First-principles data

cubic TiS2 (Fd-3m), at 2 GPa
functional: GFN1-xTB (tight binding)
atomic volume: 18 Å^3/atom
observed: TiS2 (C2/m) at ambient pressure: volume 39.12 Å³/atom (diffraction)

Ge₂N₄Sn (Imma), biaxially strained by +1.5% in the (001) plane
functional: PET-MAD-S 1.6 (machine-learned potential)
atomic volume: 11 Å^3/atom

Ir3NiSi4 (R3)
functional: MACE-MPA-0 (machine-learned potential)
atomic volume: 13 Å^3/atom

Ta3W2Ru5 (P2/m), at 4 GPa
functional: GGA-PBE
atomic volume: 15 Å^3/atom

Ga₃PSb₂ (Imm2)
functional: r2SCAN+SOC
atomic volume: 26 Å^3/atom

Co₄Pd (Cmcm)
functional: MEAM (force field)
atomic volume: 12 Å^3/atom

Cu6Hg3As4S12 (R3)
functional: PET-MAD-S 1.6+D3(BJ) (machine-learned potential)
atomic volume: 20 Å^3/atom
observed: volume 20.43 Å³/atom (diffraction)

AgCdCu (Imma), biaxially strained by -2% in the (010) plane
functional: MACE-MPA-0 (machine-learned potential)
atomic volume: 17 Å^3/atom

La4Bi3 (I-43d)
functional: DFT-LDA
atomic volume: 32 Å^3/atom

ordered Cd₀.₅Zn₀.₅Te (R3m), biaxially strained by -4.5% in the (0001) plane
functional: SevenNet-0+D3(BJ) (machine-learned potential)
atomic volume: 30 Å^3/atom

F₂FeO₂Sb (C2/c), biaxially strained by +2% in the (100) plane
functional: SevenNet-0 (machine-learned potential)
atomic volume: 14 Å^3/atom
observed: unstrained F2FeO2Sb (C2/c): volume 13.15 Å³/atom (293 K, diffraction)

HfSi₃Ti₂V₂ (Pmmm)
functional: PET-OMat-S (machine-learned potential)
atomic volume: 15 Å^3/atom

ordered Ge₀.₃Si₀.₇ (R3m), biaxially strained by +1% in the (0001) plane
functional: GGA-PBEsol
atomic volume: 21 Å^3/atom

TaNb2C3 (P2/m)
functional: PET-OMat-S (machine-learned potential)
atomic volume: 11 Å^3/atom

cubic perovskite BaFeO₃, collinear AFM, moments changing sign from one (111) plane to the next
functional: GGA-PBEsol
atomic volume: 12 Å^3/atom
observed: BaFeO3 (R3m): volume 13.08 Å³/atom (293 K, diffraction)

Li7TaO6 (R3)
functional: PET-OMAD-S (machine-learned potential)
atomic volume: 9 Å^3/atom

CuMg₂ (Fddd), uniaxial [010] strain of +1%
functional: r²SCAN
atomic volume: 18 Å^3/atom
observed: unstrained CuMg2 (Fddd): volume 18.22 Å³/atom (diffraction)

RuNi2Ga (Fm-3m)
functional: GGA-PBE
atomic volume: 13 Å^3/atom

AsGa₃O₁₂P₂ (C2), biaxially strained by -1.6% in the (001) plane
functional: CHGNet 0.3.0 (machine-learned potential)
atomic volume: 14 Å^3/atom

TiAl (P4/nmm), +3% uniaxial strain along [110]
functional: r²SCAN
atomic volume: 16 Å^3/atom

PbS₂Sn (Cm)
functional: PET-MAD-S 1.6 (machine-learned potential)
atomic volume: 26 Å^3/atom

NbWMo2Se8 (P-6m2), +0.75% uniaxial strain along [1-100]
functional: r2SCAN+rVV10
atomic volume: 21 Å^3/atom

Na₃Nb₂O₉Ta (Amm2)
functional: r²SCAN
atomic volume: 13 Å^3/atom

strontium dichloride (Pnnm)
functional: SCAN
atomic volume: 33 Å^3/atom
observed: SrCl2 (Fm-3m): volume 28.23 Å³/atom (diffraction)

Al₅PtW₂ (P4/mmm)
functional: MACE-MPA-0 (machine-learned potential)
atomic volume: 15 Å^3/atom

CaF₂HfO₂ (R3m), uniaxial [11-20] strain of -1.6%
functional: PET-OMAD-S (machine-learned potential)
atomic volume: 12 Å^3/atom

rhombohedral BiAlO3 (R3c)
functional: PET-OMAD-S+D3(BJ) (machine-learned potential)
atomic volume: 11 Å^3/atom

Li₄PbRh₂Zn (R3m)
functional: GGA-PBE
atomic volume: 15 Å^3/atom

B₄N₃P (Pmm2)
functional: GFN1-xTB (tight binding)
atomic volume: 10 Å^3/atom

rocksalt cobaltous oxide (Fm-3m)
functional: rigid-ion Morse (force field)
remark: not the ground state
atomic volume: 10 Å^3/atom
observed: volume 9.71 Å³/atom (diffraction)

YGa2AlN4 (P3m1)
functional: PET-OMAD-S (machine-learned potential)
atomic volume: 13 Å^3/atom

Si₈TaTi₃ (C222)
functional: DFT-LDA
atomic volume: 14 Å^3/atom